Computed values

half-Heusler HfCoBi | mBJ | hole effective mass (harmonic mean over directions) 0.361 m0
orthorhombic ordered K0.5Li0.5TaO3 [Cmmm] | SevenNet-0 (machine-learned potential) | mean atomic volume 12.7 Å³/atom
monoclinic LiV2O4 [P2/m] | PBEsol | net magnetic moment μ 0.42 μ_B/atom
tetragonal scandium orthoniobate [P-4m2], at 20 GPa | HSE06 | computed energy band gap 3.31 eV; vs experiment: ScNbO4 (monoclinic wolframite-type, P2/c) at ambient pressure: band gap = 4.8 eV (powder, UV-vis diffuse reflectance)
monoclinic SnSi2Ge3 [Cc], +0.75% biaxial strain in the (001) plane | PET-MAD-S 1.6 (machine-learned potential) | energy difference ΔE with respect to the unstrained lattice 1.299 meV atom⁻¹ | ⟨σ_∥⟩ (tension positive) 1.129 GPa
trigonal ScLuO3 [P3m1] | PBE | crystallographic density D_x 7.404 g/cm3 | average nearest-neighbor distance ⟨d_NN⟩ 2.159 Å | length of lattice vector a 3.484 Å | lattice parameter c 5.715 Å | average distance from the Sc site to its 7 nearest neighbors 2.270 Å
zinc telluride, +1.2% biaxial strain in the (001) plane | Stillinger-Weber (force field) (remark: without LO-TO splitting) | highest phonon wavenumber at q = 0 (without LO–TO splitting) 278 cm^-1; vs experiment: unstrained ZnTe (zinc blende, F-43m): highest zone-centre phonon = 177 cm⁻¹ (single crystal, 300 K, off-resonance Raman)
Sn4SeTe7 [P3m1], on the lattice of W4SeTe7 | HSEsol | computed energy band gap 0.00 eV
HfTaSi2O8 [C2/m], -2.25% biaxial strain in the (100) plane | r2SCAN (remark: doubtful) | N(E) within ~0.4 eV of E_F 0.076 states/eV per atom
HfMo2TiO8 [P2/m], +1.5% uniaxial strain along [001] | PBEsol+U | computed energy band gap 0.00 eV
hexagonal Mg6AlSn [P-6m2], +2.25% biaxial strain in the (11-20) plane, other dimensions held | PBE | N(E) within ~0.2 eV of E_F 0.395 states/eV per atom | energy difference ΔE with respect to the unstrained lattice 6.451 meV atom⁻¹ | ⟨σ_∥⟩ (tension positive) 1.966 GPa
OsSi [P213], on the lattice of FeSi | PBE | computed energy band gap 0.30 eV; vs experiment: unstrained OsSi (cubic FeSi type, P213): band gap = 0.34 eV (300 K)